Zn$_3$Co [I4/mmm, #139]
functional: r2SCAN
highest magnetic moment on any atom: 1.29 Bohr magnetons
spontaneous magnetization: 0.24 T
magnitude of the spin polarisation of the Fermi-level density of states: 49 %
magnetic energy difference ΔE = E$_{other}$ − E$_{FM}$ (lowest-energy other order): 9 meV per magnetic atom

Cr$_3$FeMn$_2$O$_8$ [R$\bar{3}$m, #166]
functional: r2SCAN+U
highest magnetic moment on any atom: 4.00 Bohr magnetons
spontaneous magnetization: 0.00 T
magnetic energy difference ΔE = E$_{other}$ − E$_{FM}$ (lowest-energy other order): -66 meV per magnetic atom
lab value: MnFe0.5Cr1.5O4 (alloy, spinel, Fd-3m): saturation moment per atom 0.111 μB

Mn3WO6 [R-3]
functional: r2SCAN+U
remark: the magnetic order is undecided
highest magnetic moment on any atom: 4.14 Bohr magnetons
spontaneous magnetization: 0.49 T
magnetic energy difference ΔE = E$_{other}$ − E$_{FM}$ (lowest-energy other order): -13 meV per magnetic atom
lab value: Mn3WO6 (Ni3TeO6-type, R3): ordered moment 4.2 μB (for Mn, 5 K, neutron powder diffraction)

Ga$_3$Mn [P4$_2$/mnm, #136]
functional: r2SCAN
highest magnetic moment on any atom: 2.08 Bohr magnetons
spontaneous magnetization: 0.00 T
magnitude of the spin polarisation of the Fermi-level density of states: 0.00 %
magnetic energy difference ΔE = E$_{other}$ − E$_{FM}$ (lowest-energy other order): -39 meV per magnetic atom